Calculated properties

Crystal & Symmetry & Case & Method & Remark & Theoretical minimum direct band gap [eV] & measured \\
\hline
monoclinic MgZn₃S₂Se₂ & Pm & shear strain of +2.4% between the [001] and [100] directions & HSE06+D3(BJ) & - & 2.712 & - \\
trigonal LaLuO₃ & P3m1 & (0001) in-plane biaxial strain of +1.5% & DFT (PBE) & - & 4.341 & unstrained LaLuO3 (perovskite, Pnma): optical gap 5.6 eV \\
RbCl & Pm-3m & +1.2% biaxial strain in the (110) plane & GW (G0W0@PBEsol) & - & 7.680 & unstrained RbCl (Fm-3m): band gap 8.5 eV \\
monoclinic ordered In₀.₅Ga₁.₅O₃ & Cm & (010) in-plane biaxial strain of -1% & B3LYP & - & 3.775 & In0.5Ga1.5O3 (alloy, monoclinic beta-Ga2O3 type (dominant), C2/m): band gap 4.55 eV (film) \\
cubic Cu₂O & Pn-3m & (111) in-plane biaxial strain of +1.2% & HSEsol & - & 2.019 & unstrained Cu2O (cuprite, Pn-3m): band gap 2.17 eV \\
tetragonal CuInSe₂ & I-42d & at the lattice parameters of CuGaSe₂ & DFT (r2SCAN) & - & 0.357 & unstrained CuInSe2 (chalcopyrite, I-42d): band gap 1.02 eV (approximate) \\
Te & P3121 & - & rVV10 & doubtful: the gap is so narrow that the bands may be crossed or inverted & 0.160 & band gap 0.34 eV (298 K) \\
trigonal MgZn₂O₃ & P3m1 & at p = 8 GPa & GW (G0W0@PBE) & - & 2.890 & MgZn2O3 (alloy, P63mc): band gap 3.99 eV (film, optical transmission) \\
hexagonal BBr₃ & P6₃/m & - & LAK & - & 1.084 & - \\
6H-ZnS & P6₃mc & P63mc starting geometry (form 2) & hybrid DFT (HSE06) & - & 3.424 & band gap 3.84 eV (6H) \\
trigonal Ti₂Si₃C₅ & P3m1 & - & DFT (PBE) & - & 1.281 & - \\
trigonal ordered Sc₀.₅Al₀.₅N & P3m1 & at the lattice parameters of InAlN₂ & hybrid DFT (HSE06) & - & 4.215 & - \\
rhombohedral ordered Ga₀.₈In₀.₂N & R-3m & at the lattice parameters of Sc₄InN₅ & LAK & - & 0.867 & Ga0.8In0.2N (alloy, P63mc): band gap 2.4 eV (film, 298 K, n-type, corrected for Fermi energy using interpolated electron mass, resonant Raman scattering) \\
trigonal ordered SnS₁.₅Se₀.₅ & P3m1 & at p = 1.5 GPa & GW (G0W0@PBE) & - & 1.530 & - \\
MgInAlO4 & Imma & on the lattice of CdInAlO4 & HSE06@PBE & - & 3.511 & - \\
tetragonal In₂AlP₃ & I-4m2 & - & DFT (r2SCAN) & - & 1.791 & - \\
monoclinic BaSrIn₂O₅ & Cc & +1% strain applied along the [100] axis & DFT (PBE) & - & 1.009 & - \\
monoclinic Ga₂AlBN₄ & Cm & at p = 3 GPa & hybrid DFT (HSE06) & - & 3.060 & - \\
tetragonal Ga₃AlSb₂As₂ & P-4m2 & - & DFT (PBEsol) & - & 0.309 & - \\
PtSe₂ & - & 2D slab & DFT (PBE) & - & 1.519 & - \\
zincblende MgS & - & - & RPBE & - & 3.584 & - \\
cooperite (PtS) & - & shear strain of +5.4% between the [110] and [001] directions & GW (G0W0@PBE) & - & 1.296 & unstrained PtS (P42/mmc): band gap 0.64 eV (thermal gap) \\
rhombohedral ordered In₀.₅Al₀.₅N & R3m & - & PBE0@PBE & - & 2.627 & In0.5Al0.5N (alloy, wurtzite, P63mc): optical gap 2.56 eV (film, sputtered on sapphire, degenerate n-type 10^20-10^21 cm-3, Burstein-Moss shifted) \\
monoclinic Cu₂InAlO₄ & C2/m & under biaxial strain of +1% in the (010) plane, other dimensions fixed & PBE+U+D3 & - & 1.322 & - \\